Compound & Space group & Case & experiment & Method & Remark & Result \\
\hline
cubic ordered Ta$_3$Ge$_{0.5}$Si$_{0.5}$ & Pm$\bar{3}$ & As replacing Si, on 1 of 4 sublattice sites & - & PBEsol & - & DOS near E$_F$ (about ±0.4 eV) 0.893 states/eV per atom \\
cubic RbKNiF$_6$ & F$\bar{4}$3m & - & - & HSEsol & - & calculated energy gap 4.34 eV \\
fcc Pt & - & substitutional Cu impurity, on 1 of 27 sublattice sites & - & r2SCAN & - & unit cell dimension a 3.930 Å; ⟨d⟩ from the doped site to its 12 NNs 2.743 Å; ΔV/V (per-atom volumes) -0.778 % \\
wolframite-type MnMoO$_4$ & - & (0 0 1)-oriented surface, 5.0 Å thick film & - & PBE & not the ground state & surface formation energy 0.39 J m-2 \\
orthorhombic CoCuSi$_2$ & Pmn2$_1$ & (0 1 0)-oriented surface, 5.2 Å thick film & - & PBE & - & DOS near E$_F$ (about ±0.2 eV) 0.746 states/eV per atom \\
Al2SeS & - & Cd substituting for Al (next to 1 Al and 3 S) in a sheet, 7.14% Cd & - & LDA & doubtful & IP 5.83 eV \\
zinc-blende GaN & F-43m & (110) surface, 8.0 Å film & bulk GaN (zincblende, F-43m): band gap = 3.28 eV & PBE0@PBE & - & calculated min. direct gap 3.500 eV \\
monoclinic Pb$_2$O$_3$ & P2$_1$/c & (0 1 0)-oriented surface, 5.8 Å thick film & - & HSE06@PBE & - & calculated min. direct gap 2.200 eV \\
rhombohedral PdNi & R$\bar{3}$m & (11$\bar{2}$0)-oriented surface, 5.4 Å thick film & - & PBEsol & - & work function Φ 4.81 eV \\
trigonal ZnGeN$_2$ & P3m1 & (11$\bar{2}$0)-oriented surface, 7.9 Å thick film & ZnGeN2 (Pna21): band gap = 3.4 eV (vapor-liquid-solid grown, photoluminescence) & PBE & - & calculated energy gap 0.18 eV \\
hexagonal NbC & P6$_3$/mmc & (10$\bar{1}$0)-oriented surface, 5.4 Å thick film & - & PBEsol & - & DOS near E$_F$ (about ±0.2 eV) 0.449 states/eV per atom \\
greenockite (CdS) & - & - & volume = 25.12 Å³/atom (diffraction) & PBE & - & atomic volume 25.9 Å³ per atom \\